DFT results

rhombohedral CsMnCl3 (R-3m, #166) | r2SCAN meta-GGA (remark: not the ground state) | max. atomic spin moment ms: 4.519 Bohr magnetons
hexagonal WMoSe2Te2 (P-6m2, #187), +0.5% (0001) biaxial strain | DFT-LDA (remark: doubtful) | direction-averaged hole mass mh (harmonic mean): 0.975 m₀
SnBi2Te4, two-dimensional crystal | HSE03 | calculated band gap: 1.02 eV
Si4Ge3Sn (Pmm2) | DFT-LDA | formation energy: 0.05 eV atom⁻¹
Cs2CuAlCl6 (P-3m1) | PBE0 | calculated direct band gap: 4.874 eV
monoclinic In2Ga3AlN6 (Cm, #8) | PET-OMat-S (machine-learned potential) | formation energy: -0.44 eV atom⁻¹
wurtzite ZnSe (P63mc, #186), -1.5% (0001) biaxial strain | PBE0@PBE | calculated band gap: 2.96 eV; vs measured: unstrained ZnSe (P63mc): band gap = 2.79 eV (single crystal, 295 K, photoconductivity maximum)
monoclinic K3TaNb2O9 (Cm, #8) | MACE-MPA-0 (machine-learned potential) | lowest optical phonon frequency at Γ (imaginary shown as negative): 72.19 cm^-1
tetragonal AgScTe2 (P4/mmm, #123), under 1 GPa | DFT-LDA | density of states N(E) averaged over approximately EF ± 0.2 eV: 0.440 states/eV per atom
SnSSe, sheet | LAK | electron affinity (EA): 4.90 eV
monoclinic ZrWS4 (P2/m, #10) | r2SCAN+rVV10 | density of states N(E) averaged over approximately EF ± 0.2 eV: 0.530 states/eV per atom
matlockite-type SrFCl (P4/nmm, #129), -2.4% (001) biaxial strain | DFT (PBEsol) | total (electronic + ionic) dielectric constant: 7.9; vs measured: unstrained SrFCl (P4/nmm): static permittivity = 7 (along c)